[DFT (r2SCAN)] La3NPBi [P21/m]: a-axis length = 9.104 Å, lattice parameter b = 4.379 Å, c lattice constant = 9.714 Å
[DFT (PBEsol)] monoclinic Sn2Zr3Se8 (tin zirconium selenide) [C2/m], point defect Ge_Sn, 1 in 4: a-axis length = 14.38 Å, lattice parameter b = 7.607 Å, c lattice constant = 6.651 Å, avg. dopant–NN distance (6 neighbors) = 2.899 Å, change in cell volume per atom = -0.674 %
[DFT (PBEsol)] tetragonal CdPb2S2Se [I4/mmm]: a-axis length = 4.128 Å, c lattice constant = 17.33 Å
[DFT (r2SCAN)] monoclinic CuIrS2 (copper iridium sulfide) [P21/m]: a-axis length = 6.209 Å, lattice parameter b = 3.587 Å, c lattice constant = 6.914 Å, volumetric mass density = 7.229 g/cc, mean distance to the closest neighbouring atom = 2.201 Å, β angle of the conventional unit cell = 107.4 degrees
[DFT (r2SCAN)] orthorhombic Sc-Pt-Ga compound ScPt2Ga7 [Fmmm]: a-axis length = 5.929 Å, lattice parameter b = 5.939 Å, c lattice constant = 19.61 Å
[DFT (r2SCAN)] orthorhombic La-Au-Ag compound La2Au3Ag [Fmmm], point defect Hg_Au (site 1 of 2), 1 in 18: a-axis length = 7.425 Å, lattice parameter b = 9.526 Å, c lattice constant = 16.56 Å, avg. dopant–NN distance (3 neighbors) = 2.767 Å, change in cell volume per atom = 0.230 %
[DFT (r2SCAN)] Ag5Al [Cm], Si substituting for Al, 1 in 6: a-axis length = 10.61 Å, lattice parameter b = 2.912 Å, c lattice constant = 6.809 Å, avg. dopant–NN distance (12 neighbors) = 2.849 Å, change in cell volume per atom = -0.136 %
[DFT (r2SCAN)] hexagonal Zr-Pt compound Zr5Pt3 [P63/mcm]: a-axis length = 8.273 Å, c lattice constant = 5.371 Å [lab value: a = 8.182, c = 5.384 Å (hexagonal Mn5Si3-type, 300 K, powder XRD)]